Bi2Se2Te, free-standing 2D crystal; LAK; ionization energy 6.2 eV
SnSSe, free-standing 2D crystal, bilayer, one layer rotated by 180°, S directly above Se; PBE+D3(BJ); a 3.735 angstrom; average distance from each atom to its closest neighbor 2.636 angstrom; thickness t measured between outermost atomic centres 9.850 angstrom; distance between the centres of the two layers 6.767 angstrom
tetragonal ZnSnSb2 (space group I-42d); RPBE (remark: doubtful: it includes the strain energy of another functional's geometry); formation energy per atom -0.1 eV atom⁻¹
Ge2SbBiSe5, free-standing 2D crystal, bilayer, parallel stacking, Se over Sb; r²SCAN+rVV10 (remark: doubtful); ionization energy 5.2 eV
cubic Co (space group Fm-3m); GGA-PBE; cell volume per atom 11 A^3/atom; vs expt.: volume 11.13 Å³/atom (diffraction)
ScAlIn2N4 (space group P2/c), 2 + 2 superlattice; PET-OMat-S (machine-learned potential); VRH shear modulus G 102.8 GPa; polycrystalline Young's modulus (Hill) 259.1 GPa
PtNiSe2, free-standing 2D crystal, bilayer, one layer rotated by 180°, Se directly above Ni; LDA; calculated band gap 0.0 eV
trigonal ordered ZnTe0.5Se0.5 (space group P3m1); PBE+D3; me* 0.09 m_0
hexagonal ordered Hf0.5Zr0.5C (space group P-6m2); GGA-PBE; crystallographic density Dx 9.538 g/cm^3; average distance from each atom to its closest neighbor 2.333 angstrom; a 3.354 angstrom; lattice parameter c 5.251 angstrom; average distance from C to its 6 nearest neighbors 2.339 angstrom
tetragonal CoNiAg2Cu4 (space group P4/mmm), 1/1 superlattice; SevenNet-0 (machine-learned potential) (remark: not the ground state); VRH shear modulus G 26.89 GPa; polycrystalline Young's modulus (Hill) 75.27 GPa
Bi2Te2Se, free-standing 2D crystal, parallel bilayer, Te-on-Te stacking; HSE06; electron affinity χ 4.4 eV
TaCuS2 (space group P63mc); vdW-DF-cx; density of states within about 0.4 eV of the Fermi energy 0.052 states/eV per atom